compound; space group; case; method; remark; result; lab value
Ta4FeS8; No. 216; -; HSE06 hybrid DFT; -; maximum local spin moment 3.450 Bohr magnetons; -
Ba2ScTaO6; No. 123; -; HSE06 hybrid DFT; -; calculated bandgap energy 2.39 eV; Ba2ScTaO6 (Fm-3m): band gap = 4.66 eV (powder, diffuse reflectance)
ordered Mo0.375W0.625N; No. 12; uniaxial strain ∥ [001]: +1.2%; DFT (PBE); -; calculated bandgap energy 0.00 eV; -
TaV2MoSe6; R3; -; DFT (PBE); doubtful; total magnetic moment per atom 0.28 μB per atom; -
Na4AsBr; I4/mmm; -1% biaxial strain in the (001) plane; vdW-DF-C09; without LO-TO splitting; top zone-centre optical mode 223 cm⁻¹; -
KLaNBr; No. 160; (11-20)-plane biaxial strain: +1.6%; AM05; -; V/N 25.9 A^3/atom; -
In3P2As; No. 20; -; PET-OMat-S (machine-learned potential); -; formation energy from the elements -0.23 eV per atom; -
HfCo2; Fd-3m; -; r2SCAN meta-GGA; -; "electronic density of states near the Fermi level (within about 0.2 eV) 0.477 states/eV per atom; spin polarization ratio near the Fermi energy -0.02 %; maximum local spin moment 1.287 Bohr magnetons"; -